KHF2 in I4/mcm, (110) plane strained biaxially by -2.4% | LDA | min. optical phonon freq. at Γ (imag. as negative): 99.27 1/cm | ε∞ (isotropic average): 2.053 | long-wavelength index of refraction (isotropic average): 1.433; vs measured: unstrained KHF2 (I4/mcm): refractive index 1.327 (at 589 nm, least principal value)
VSe2, sheet, +1% biaxial strain in its plane | r²SCAN (remark: not the ground state; doubtful) | energy difference ΔE with respect to the unstrained lattice: 1.816 meV/atom | avg. in-plane σ2D (tension > 0): 0.896 N/m
W2S3Se, sheet, ε_biax = +1.5% in plane | Stillinger-Weber (force field) | energy difference ΔE with respect to the unstrained lattice: 6.100 meV/atom | avg. in-plane σ2D (tension > 0): 2.165 N/m
galena (PbS) in Fm-3m | PET-OMat-S (machine-learned potential) | average volume per atom: 27 Å3/atom; vs measured: volume 25.86 Å³/atom (120 K, diffraction)
LiAgS in P4/nmm | PBE+SOC | calculated bandgap energy: 1.0 eV
R8 Ge | PBEsol (remark: doubtful) | electronic density of states near the Fermi level (within about 0.2 eV): 0.130 states/eV per atom
Ga4Al2P3As3 in Pm | PBEsol | calculated bandgap energy: 1.2 eV
Nb4TaN5 in R-3m | PET-OMat-S (machine-learned potential) | formation energy: -0.9 eV/atom
WMoTe4, sheet, +2.4% biaxial strain in its plane | PET-MAD-S 1.6 (machine-learned potential) | min. optical phonon freq. at Γ (imag. as negative): 66.09 1/cm
GeHf5N8 in Pm | PET-OMAD-S+D3(BJ) (machine-learned potential) | formation energy: -1.4 eV/atom
Cu4Nb5Si4 in I4/m, (001) plane strained biaxially by +1% | PBE | lattice parameter a: 10.34 Å | unit-cell edge length c: 3.580 Å | D_calc: 7.216 g/cc | average nearest-neighbor distance ⟨dNN⟩: 2.453 Å | minimum first-shell coordination distance d_min of Si: 2.348 Å | distance from silicon to the furthest atom in its first coordination sphere: 2.820 Å; vs measured: unstrained Cu4Nb5Si4 (tetragonal, I4/m): a = 10.191, c = 3.6 Å (X-ray diffraction)
Sn3SiO8 in C2 | r²SCAN (remark: doubtful: it includes the strain energy of another functional's geometry) | formation energy: -2.0 eV/atom
CdI2-type HfS2, (0001) plane strained biaxially by +3% | r²SCAN | directionally averaged hole effective mass (harmonic mean): 0.696 m_e
ZrSSe in R3m, on the lattice of SnSSe | HSE06@PBE | calculated lowest direct band-gap energy E_dir: 1.167 eV
TaScO4 in Cmc21, (001) plane strained biaxially by +1% | PBEsol | energy difference ΔE with respect to the unstrained lattice: 2.009 meV/atom | mean biaxial stress (tension positive): 3.022 GPa
LuScSi2O7 in C2 | r²SCAN (remark: doubtful: it includes the strain energy of another functional's geometry) | formation energy: -3.5 eV/atom
Mg5PbS3Se3 in Cm, at 2 gigapascals | r²SCAN | effective mass of electrons: 0.92 m_e
AlGaN2 in Cm, +1% uniaxial strain parallel to [010] | PBEsol | average volume per atom: 11 Å3/atom
SnGeO4 in Cmmm, (001) plane strained biaxially by +1% | PBEsol+D3(BJ) | average volume per atom: 11 Å3/atom
Pt in Fm-3m | SCAN | electronic density of states near the Fermi level (within about 0.2 eV): 1.599 states/eV per atom | ⟨vF⟩: 4.650 10⁵ m/s
WInO3 in Pm-3m, -1.5% uniaxial strain parallel to [001] | PET-OMat-S (machine-learned potential) | min. optical phonon freq. at Γ (imag. as negative): 78.17 1/cm
CuCoAl2 in P4/mmm, +0.8% uniaxial strain parallel to [110] | PBEsol | average volume per atom: 12 Å3/atom
Si7C in P-43m | GFN1-xTB (tight binding) | ν_VRH: 0.288 | empirically estimated Vickers hardness: 7.889 GPa | longitudinal wave velocity of the polycrystalline aggregate: 8.751 km s⁻¹ | shear sound speed (polycrystalline): 4.774 km s⁻¹ | ΘD (elastic): 595.2 K
CsCl-type RuSi in Pm-3m, at 4.5 gigapascals | PBE | electronic density of states near the Fermi level (within about 0.2 eV): 0.121 states/eV per atom | Voigt–Reuss–Hill shear modulus: 116.6 GPa | Hill-averaged Young's modulus: 306.8 GPa | enthalpy with the P213 phase taken as zero: -11.66 meV/atom | ν_VRH: 0.316 | longitudinal wave velocity of the polycrystalline aggregate: 7.087 km s⁻¹